{"formula": "LAO", "sg": "I4/mcm", "case": "(001) in-plane biaxial strain of +1%", "lab value": "unstrained LaAlO3 (perovskite): band gap 5.6 eV (d-state bandgap)", "xc": "PBE0@PBE", "calculated band gap [eV]": 6.08}
{"formula": "NbPS", "sg": "Immm", "lab value": "band gap 0 eV (a metal, no gap)", "xc": "GGA-PBEsol", "calculated band gap [eV]": 0.00}
{"formula": "BiSb3Se3Te3", "sg": "R3m", "xc": "B3LYP", "calculated band gap [eV]": 0.94}
{"formula": "GaAl2As3 (gallium aluminum arsenide)", "sg": "P3m1", "xc": "r²SCAN", "calculated band gap [eV]": 1.61}
{"formula": "InTaO4", "sg": "Cmmm", "case": "on the lattice of InVO4", "xc": "GGA-PBE", "calculated band gap [eV]": 2.64}
{"formula": "3R-tungsten disulfide", "lab value": "optical gap 2.07 eV (3R)", "xc": "PBE+D3(BJ)", "calculated band gap [eV]": 0.89}
{"formula": "HfGeSi2O8", "sg": "P3m1", "case": "external pressure of 4.5 GPa", "xc": "GGA-PBE", "calculated band gap [eV]": 4.06}
{"formula": "VMoSeTe3", "sg": "P3m1", "case": "constrained to the WMoSeTe3 lattice", "xc": "r²SCAN", "remark": "doubtful: the gap is so narrow that the bands may be crossed or inverted", "calculated band gap [eV]": 0.14}
{"formula": "CuIn4GaS8 (copper indium gallium sulfide)", "sg": "F-43m", "xc": "LDA", "calculated band gap [eV]": 0.00}
{"formula": "β-zirconium nitride chloride", "case": "(0001) in-plane biaxial strain of -4.5%", "lab value": "unstrained ZrNCl (R-3m): band gap 2.5 eV", "xc": "HSE06", "calculated band gap [eV]": 2.77}
{"formula": "zincblende beryllium sulfide", "case": "uniaxial ε_[001] = -3%, ε_⊥ = 0", "lab value": "unstrained BeS (F-43m): band gap 5.5 eV", "xc": "r²SCAN", "calculated band gap [eV]": 3.25}
{"formula": "CdHgSeTe", "sg": "P3m1", "case": "-1.5% uniaxial strain along [0001]", "xc": "PW91", "calculated band gap [eV]": 0.00}
{"formula": "InGa2P3 (indium gallium phosphide)", "sg": "P3m1", "xc": "PBE0", "calculated band gap [eV]": 2.35}
{"formula": "SiGe", "sg": "Pmma", "lab value": "Si0.5Ge0.5 (alloy, amorphous): optical gap 1.43 eV (film, hydrogenated a-Si,Ge:H, about 50 at.% Ge, magnetron sputtered, Tauc plot)", "xc": "LDA", "calculated band gap [eV]": 0.23}
{"formula": "NaFeZr2O6", "sg": "Amm2", "xc": "GGA-PBEsol", "remark": "not the ground state", "calculated band gap [eV]": 0.53}
{"formula": "SnHgSTe", "sg": "Pmm2", "xc": "HSE06", "calculated band gap [eV]": 0.00}